DFT results

According to PBE+D3(BJ), hexagonal WReS2Se2 (space group P-6m2) (under biaxial strain of -0.8% in the (11-20) plane) has a lattice parameter a of 3.133 Å, a cell length c of 12.53 Å, a mass density of 9.184 g/cm3, an average nearest-neighbor distance of 2.466 Å, a minimum distance from W to its nearest neighbors of 2.403 Å and a maximum distance from W to its first-shell neighbors of 2.409 Å.
At the DFT-PBEsol level, InAlO3 (space group R32) (-4.5% biaxial strain in the (0001) plane) shows a lattice parameter a of 4.959 Å, a cell length c of 14.18 Å, a mass density of 6.263 g/cm3, an average nearest-neighbor distance of 1.941 Å, a minimum distance from O to its nearest neighbors of 1.886 Å and a maximum distance from O to its first-shell neighbors of 2.033 Å.
According to DFT-PBEsol, tetragonal YTiGe (yttrium titanium germanide) (space group P4/nmm) (under biaxial strain of +1.2% in the (001) plane) has a lattice parameter a of 4.059 Å, a cell length c of 7.525 Å, a mass density of 5.608 g/cm3, an average nearest-neighbor distance of 2.811 Å, a minimum distance from Ge to its nearest neighbors of 2.732 Å and a maximum distance from Ge to its first-shell neighbors of 3.114 Å. In experiments on unstrained YTiGe (P4/nmm), a = 4.049, c = 7.63 Å (diffraction).
According to DFT-PBEsol, IrPt3Ni4Si8 (space group Pm) (-0.8% uniaxial strain along [100]) has a lattice parameter a of 7.765 Å, a length of lattice vector b of 3.504 Å, a cell length c of 7.850 Å, a mass density of 9.653 g/cm3, an average nearest-neighbor distance of 2.327 Å and a minimum distance from Si to its nearest neighbors of 2.261 Å.
At the DFT-PBE level, cubic Si4GeC3 (space group P-43m) (uniaxially strained by +2% along [111]) shows a lattice parameter a of 4.707 Å, a mass density of 3.520 g/cm3, an average nearest-neighbor distance of 2.006 Å, a minimum distance from Ge to its nearest neighbors of 2.221 Å, a maximum distance from Ge to its first-shell neighbors of 2.234 Å and an average lateral strain of -0.310 %.
At the DFT-PBEsol level, monoclinic Ge3N2P2 (space group P21/m) shows a lattice parameter a of 8.024 Å, a length of lattice vector b of 3.592 Å, a cell length c of 8.983 Å, a mass density of 4.369 g/cm3, an average nearest-neighbor distance of 1.995 Å and a conventional unit-cell parameter β of 115.3 degrees.
According to PBE+U, EuPt2Ge2 (space group P21/c) has a lattice parameter a of 9.945 Å, a length of lattice vector b of 4.500 Å, a cell length c of 8.941 Å and a conventional unit-cell parameter β of 91.40 degrees. In the lab, it shows a = 9.731, b = 4.446, c = 8.823 Å (single crystal, single-crystal X-ray diffraction, on the paper's own axes).
At the DFT-PBEsol level, GaAl2As3 (space group P3m1) (-1.2% biaxial strain in the (0001) plane) shows a lattice parameter a of 3.974 Å, a cell length c of 9.908 Å, a mass density of 4.270 g/cm3, an average nearest-neighbor distance of 2.444 Å, a minimum distance from Al to its nearest neighbors of 2.441 Å and a maximum distance from Al to its first-shell neighbors of 2.462 Å.
At the DFT-PBE level, tetragonal Ta2Nb2CuAgAl10 (space group I4/mmm) (under biaxial strain of +1% in the (001) plane) shows a lattice parameter a of 5.537 Å, a cell length c of 17.16 Å, a mass density of 6.242 g/cm3, an average nearest-neighbor distance of 2.754 Å, a minimum distance from Nb to its nearest neighbors of 2.769 Å and a maximum distance from Nb to its first-shell neighbors of 2.962 Å.
At the DFT-PBEsol level, monoclinic CrMnB8 (chromium manganese boride) (space group C2/m) (under biaxial strain of +1.5% in the (001) plane) shows a lattice parameter a of 7.253 Å, a length of lattice vector b of 2.922 Å, a cell length c of 7.083 Å, a mass density of 4.328 g/cm3, an average nearest-neighbor distance of 1.793 Å and a minimum distance from B to its nearest neighbors of 1.723 Å.
At the DFT-PBEsol level, HfNb2MoN4 (space group P2/m) (+1% biaxial strain in the (001) plane) shows a lattice parameter a of 5.087 Å, a length of lattice vector b of 2.954 Å, a cell length c of 5.751 Å, a mass density of 9.918 g/cm3, an average nearest-neighbor distance of 2.214 Å and a minimum distance from Nb to its nearest neighbors of 2.218 Å.
At the DFT-PBEsol level, rhombohedral InGa2AlO6 (indium gallium aluminum oxide) (space group R3) (under biaxial strain of +1.2% in the (0001) plane) shows a lattice parameter a of 5.139 Å, a cell length c of 13.52 Å, a mass density of 6.078 g/cm3, an average nearest-neighbor distance of 1.950 Å, a minimum distance from O to its nearest neighbors of 1.930 Å and a maximum distance from O to its first-shell neighbors of 2.272 Å.